Simulation summary

SevenNet-l3i5+D3(BJ) (machine-learned potential) predicts that Na2NiCrF7 (space group Imma) (-1% biaxial strain in the (001) plane) has a cell volume per atom of 12.5 Å3/atom. Measurements on unstrained Na2NiCrF7 (Imma) find a volume of 12.37 Å³/atom (diffraction).

HLE17 gives GdCdAsO (space group P4/nmm) (-2.4% equibiaxial strain in (001)) a highest spin moment of any atom of 6.580 Bohr magnetons.

LDA gives Co2FeGa (space group Fm-3m) a bulk modulus of 236 GPa.

TM gives Tl2CrF6 (space group P-3m1) (remark: doubtful: the cell isn't fully relaxed) a formation enthalpy of -2.32 eV per atom.

LDA predicts that AsSb2Te4 (space group R-3m) (remark: without LO-TO splitting) has a highest optical phonon frequency at Γ of 155 cm^-1.

LAK predicts that A-type La2O3 (-2% strain applied along the [11-20] axis) (remark: doubtful) has a conduction-band effective mass of 1.36 m₀.

GGA-PBEsol predicts that Ca2ZrBiO6 (space group P2_1/c) (at the lattice parameters of Sr2ZrBiO6) has a mean nearest-neighbour (NN) spacing of 2.193 Å and a mean distance between the calcium site and the 8 closest atoms of 2.655 Å.

HSE gives CsCl-type IrAl (+1.5% strain applied along the [001] axis) a cell volume per atom of 13.3 Å3/atom.

r²SCAN predicts that Cd2NiC10N4O8H14Cl4 (space group P-1) has a cell volume per atom of 12.2 Å3/atom.

r²SCAN predicts that beta-quartz SiO2 (+0.8% strain applied along the [0001] axis) has a conduction-band effective mass of 0.52 m₀. As measured, SiO2 (amorphous) has an electron mass of 0.5 m_e (film, tunnelling effective mass, thermally grown thin oxide, Fowler-Nordheim tunnelling).

GGA-PBEsol gives Pt2NiGe (space group Fmmm) a cell volume per atom of 13.7 Å3/atom.

rVV10 gives TaTe2 (space group R-3m) a cell volume per atom of 28.3 Å3/atom. Measurements on TaTe2 (C2/m) find a volume of 26.32 Å³/atom (diffraction).

PBEsol+DMFT gives MnTaMoIr (space group F-43m) a largest local d moment surviving at long times in the paramagnet of 2.929 Bohr magnetons and a largest unscreened (instantaneous) d-shell local moment of 3.272 Bohr magnetons.

r²SCAN gives HfPdAgAl (space group F-43m) a formation enthalpy of -0.48 eV per atom.

r²SCAN gives PbCu2O3 (space group Pmmn) a formation enthalpy of -0.83 eV per atom.

SG4 gives monoclinic Nb6C5 a DOS within ~0.4 eV of EF of 0.345 states/eV per atom.

BEEF-vdW predicts that Ag2In4BiSbS4 (space group C222) has a cell volume per atom of 30.2 Å3/atom.

HSE predicts that Ba4Mg3Zn (space group P4/mmm) (+2.4% biaxial strain in the (001) plane, other dimensions held) has a theoretical E_gap of 0.00 eV.

HSE gives VWB4 (space group Pmmm) (-1% strain applied along the [100] axis) a DOS within ~0.2 eV of EF of 0.307 states/eV per atom, an energy relative to the unstrained structure of 1.655 meV per atom and an axial stress under uniaxial loading (tensile positive) of -6.375 GPa.

MACE-MPA-0 (machine-learned potential) predicts that Mn2HfTeO8 (space group Cmmm) (remark: doubtful: it relaxed to a cell whose proportions differ from the given one's by over 8%) has a Hill shear modulus of 70.69 GPa, an E_VRH of 182.8 GPa, a Poisson's ratio from the Hill-averaged bulk and shear moduli of 0.293, a longitudinal acoustic velocity (polycrystalline average) of 6.213 km s⁻¹, a transverse elastic wave velocity in the polycrystal of 3.362 km s⁻¹ and a Debye temperature from elastic constants of 487.4 K.

r2SCAN+D3(BJ) gives Bi2Sb2SeTe5 (space group Cm) an a-axis lattice constant of 7.445 Å, a length of lattice vector b of 4.299 Å, a lattice parameter c of 20.60 Å, a mass density of 6.994 g/cc, a mean nearest-neighbour (NN) spacing of 3.022 Å and a lattice angle β of the conventional cell of 96.93 deg.

GGA-PBEsol predicts that NiAgPd2In2 (space group P3m1) (at the lattice parameters of NiAgCu2In2) has a DOS within ~0.2 eV of EF of 0.422 states/eV per atom.

optPBE-vdW gives MgNi5 (space group Cmmm) a net spin moment of 0.30 μB per atom.

PET-MAD-S 1.6 (machine-learned potential) gives Ag5SbSe4 (space group C2/m) a cell volume per atom of 22.4 Å3/atom.

HSE gives ZnFe2O4 (space group Imma) a formation enthalpy of -1.67 eV per atom. Experimentally, ZnFe2O4 (Fd-3m) has a formation enthalpy of -1.745 eV/atom (298 K).

DD-RSH-CAM predicts that NaNbWO6 (space group P-42_1m) (-0.5% equibiaxial strain in (001)) has a theoretical minimum direct band gap of 4.967 eV.

LDA gives PN9 (space group R-3) a theoretical E_gap of 3.06 eV.

LDA predicts that VW3N5 (space group Cm) has a DOS within ~0.2 eV of EF of 0.458 states/eV per atom.

MGGAC gives GaBNP (space group C2/m) a theoretical minimum direct band gap of 2.541 eV.

HSE predicts that YLuH2O2S2 (space group Pm) (ε_biax = +2.4% in the (001) plane, all other strains zero) has a theoretical E_gap of 3.85 eV.

LDA predicts that TaMo3S7Te (space group P3m1) (+6.75% shear strain between [11-20] and [1-100]) has a DOS within ~0.4 eV of EF of 0.231 states/eV per atom.

r²SCAN predicts that Cs2KMoF6 (space group Fm-3m) has a bulk modulus of 40 GPa.